First-principles data

Q: What does WC give for Cd3MgSe4 [R-3m] (remark: doubtful)?
A: The density of states within about 0.2 eV of the Fermi level is 0.142 states/eV per atom.

Q: What does PBEsol give for KOSeTi [#25]?
A: The density of states within about 0.2 eV of the Fermi level is 0.531 states/eV per atom, the mean Fermi velocity is 1.931 10⁵ m/s, the spin polarisation near the Fermi level is 95.79 % and the largest spin moment on one atom is 0.702 μB.

Q: What does LDA give for LiO8S2Y [#38]?
A: The volume is 11.2 Å³ per atom.

Q: What does PET-OMat-S (machine-learned potential) give for AsBr2RbSn2 [#187]?
A: The bulk modulus is 25 GPa.

Q: What does GFN1-xTB (tight binding) give for C5Si4Ta [#160]?
A: The lowest optical phonon at the zone centre (negative if imaginary) is 69.61 cm⁻¹.

Q: What does PBE give for CaMgB8 [Pmn21]?
A: The lattice constant a is 4.392 Å, the lattice constant b is 5.415 Å, the lattice constant c is 7.924 Å, the density is 2.658 g/cm³ and the mean distance to the nearest neighbour is 1.876 Å.

Q: What does PBEsol give for BaCaOS [#63]?
A: The formation energy is -2.33 eV per atom.

Q: What does MACE-MPA-0 (machine-learned potential) give for Co5GePdSi5 [#25]?
A: The shear modulus (Hill average) is 59.49 GPa, the Young's modulus (Hill average) is 157.9 GPa, the Poisson's ratio (Hill average) is 0.328, the longitudinal speed of sound in a polycrystal is 5.702 km/s, the transverse speed of sound in a polycrystal is 2.888 km/s and the elastic Debye temperature is 422.0 K.

Measurements on unstrained ZrO2 (monoclinic, P21/c) find a smallest direct gap of 5.3 eV (electron energy loss spectroscopy).
Task: estimate the PBE result for zirconium dioxide [#29] (+1.5% uniaxial strain along [001]).
Answer: calculated smallest direct gap 3.918 eV

Q: What does MACE-MPA-0 (machine-learned potential) give for ordered CaHf0.5Zr0.5O3 [#123]?
A: The bulk modulus is 166 GPa.

Q: What does PBEsol give for TaSi3C2Ge2 [Pm] (+1.6% uniaxial strain along [100])?
A: The calculated band gap is 0.00 eV.

Task: estimate the PBE+rVV10L result for PtS2Se2Zr [#156].
Answer: calculated band gap 0.00 eV